| Crystal | Symmetry | System | observed | Theory | Remark | Mean atomic volume [Å³/atom] |
|---|---|---|---|---|---|---|
| tungsten trioxide (WO₃) | Pm-3m | - | WO3 (P21/c): volume = 13.24 Å³/atom (diffraction) | MS-B86bl | - | 14.0 |
| sulfur (S) | P4₁2₁2 | pressurized to 4 GPa | S (Fddd) at ambient pressure: volume = 25.76 Å³/atom (298 K, diffraction) | r²SCAN+D3(BJ) | - | 19.6 |
| BaMn₃O₄ | Cmmm | - | - | PET-OMat-S (machine-learned potential) | - | 17.2 |
| RnF₃ | P2₁/c | - | - | rVV10 | - | 18.9 |
| VMnNi₂ | I4/mmm | - | - | GGA-PBEsol | doubtful | 11.0 |
| Zr₂S₃ | C2/m | - | - | optPBE-vdW | - | 20.7 |
| Au₈Ag₃ | C2/m | - | - | r²SCAN | - | 17.5 |
| EuCuAs | I4₁md | - | - | GGA-PBEsol | - | 20.1 |
| Co2LiSi | Fm-3m | - | - | GGA-PBEsol | - | 9.9 |
| Rb₂CdPbTe₄ | P4/nbm | - | - | PET-OMat-S (machine-learned potential) | - | 39.2 |
| Ti₅Rh₃ | P4/mmm | - | - | MACE-MPA-0 (machine-learned potential) | - | 15.2 |
| SnPSe | Pnna | - | - | rev-vdW-DF2 | - | 27.4 |
| potassium hexafluorotantalate (KTaF₆) | P4₂/mcm | - | - | GGA-PBEsol | - | 17.1 |
| Cu2FeSnS4 | Fmm2 | - | Cu2FeSnS4 (P-42m): volume = 19.84 Å³/atom (diffraction) | PET-OMat-S (machine-learned potential) | - | 20.0 |
| ScCsTe₂O₈ | P-3m1 | - | - | GAM | - | 21.3 |
| UCoP₂ | P4/nmm | - | - | PET-OMat-S (machine-learned potential) | - | 15.7 |
| Sc4In2GaN7 | I4mm | +2.4% uniaxial strain along [001] | - | GGA-PBEsol | - | 11.5 |
| Mg₄CuGa | I422 | (110) biaxial strain, ε = +1.6% | - | PET-OMAD-S (machine-learned potential) | - | 19.1 |
| InB5AsSb5 | P3m1 | - | - | OFR2 | - | 19.6 |
| Rh₄CuAl₃ | Pmmm | - | - | PET-OMAD-S (machine-learned potential) | - | 12.9 |
| WPd₄ | R-3m | - | - | EAM (force field) | - | 15.5 |
| Sc₉Al₃N₂ | P-3m1 | pressurized to 16 GPa | - | TM | - | 16.1 |
| Ti₄PdCu | I422 | - | - | r²SCAN | - | 16.0 |
| VNiSi | Pnma | (010) biaxial strain, ε = -3% | - | GGA-PBEsol | - | 11.6 |